DFT results

Task: estimate the HSE06 result for LuZrCu2Ga2 (P-6m2).
Answer: computed bandgap energy 0.00 eV

Task: estimate the HISS result for Ir2Rh2Cu (Cm) (at 10 GPa).
Answer: computed bandgap energy 0.00 eV

Q: What does PBEsol give for ScAgZnAl (F-43m) (biaxially strained by +3% in the (001) plane)?
A: The computed bandgap energy is 0.00 eV.

Q: What does LDA give for ordered Ti2Ga0.5In0.5 (P-6m2)?
A: The computed bandgap energy is 0.00 eV.

Q: What does B1WC give for Ge2Si (I-4m2) ([001]–[110] shear strain: +1.5%)?
A: The computed bandgap energy is 1.09 eV.

Q: What does LDA give for LaMn2Si2 (I4/mmm)?
A: The computed bandgap energy is 0.00 eV.

Task: estimate the HSE06+D3(BJ) result for TaWS2Se2 (P3m1) (biaxially strained by +3% in the (0001) plane, cell otherwise fixed).
Answer: computed bandgap energy 0.00 eV

Q: What does LAK give for YScAlN3 (P3m1)?
A: The computed bandgap energy is 0.95 eV.

Task: estimate the LDA result for gurimite (Ba3V2O8).
Answer: computed bandgap energy 3.71 eV
Experiment gives it an optical gap of 3.57 eV (powder, diffuse reflectance edge).

Task: estimate the HSE06 result for CdHg2In3Sb3S3 (Cm) (remark: doubtful: the k-mesh, or the interpolation on it, may be too coarse).
Answer: computed bandgap energy 0.36 eV

Q: What does HSE06 give for Al4P3Sb (Amm2) (+2% uniaxial strain along [100], other dimensions held)?
A: The computed bandgap energy is 1.22 eV.

Task: estimate the HSE06 result for Si3GeSn2 (I-4m2) (biaxially strained by +1% in the (001) plane).
Answer: computed bandgap energy 0.75 eV